| formula | symmetry | system | theory | remark | highest Γ-point phonon frequency [cm-1] | experiment |
|---|---|---|---|---|---|---|
| cubic Pd3In | No. 221 | +1.5% biaxial strain in the (111) plane | r²SCAN | without LO-TO splitting | 190 | - |
| hexagonal ZrTiAs2 | No. 186 | - | PBEsol | without LO-TO splitting | 296 | - |
| cubic WO2 | No. 225 | +1% biaxial strain in the (001) plane, other dimensions held | PBEsol | without LO-TO splitting | 544 | - |
| rhombohedral YPdCu4 | No. 160 | on the lattice of YPdAu4 | PBEsol | without LO-TO splitting | 180 | - |
| Cu2GeSSe2 | Cmc21 | +2.4% biaxial strain in the (010) plane, other dimensions held | PBEsol | without LO-TO splitting | 300 | - |
| rhombohedral S | R-3 | at 0.5 GPa | LDA | without LO-TO splitting | 439 | S (R-3) at ambient pressure: highest zone-centre phonon = 471 cm⁻¹ (183 K, Raman) |
| tetragonal Zn2GaPN4 | No. 82 | +2% biaxial strain in the (001) plane | r²SCAN | without LO-TO splitting | 870 | - |
| cubic LiScIrSb | No. 216 | - | MACE-MPA-0 (machine-learned potential) | without LO-TO splitting | 330 | - |
| tetragonal Sc2InGa2N5 | No. 107 | - | PET-OMAD-S (machine-learned potential) | without LO-TO splitting | 694 | - |
| rhombohedral Mg2Pt3As | No. 166 | on the lattice of Mg2Ni3As | r²SCAN | without LO-TO splitting | 446 | - |
| monoclinic In2Al2N3P | No. 8 | - | r²SCAN | without LO-TO splitting | 686 | - |
| cubic BaF2 | No. 225 | started as fluorite | r²SCAN | without LO-TO splitting | 243 | highest zone-centre phonon = 240.9 cm⁻¹ (fluorite, single crystal, 300 K, Raman spectroscopy) |
| cubic RuCuP | No. 216 | - | r²SCAN | without LO-TO splitting | 361 | - |
| tetragonal In2Ga5Sb7 | No. 119 | - | PBEsol | without LO-TO splitting | 216 | - |
| cubic LiPtIn2 | No. 225 | - | PBEsol | without LO-TO splitting | 306 | - |
| Sc4As3S | Cmmm | -1% biaxial strain in the (001) plane | PET-MAD-S 1.6 (machine-learned potential) | without LO-TO splitting | 266 | - |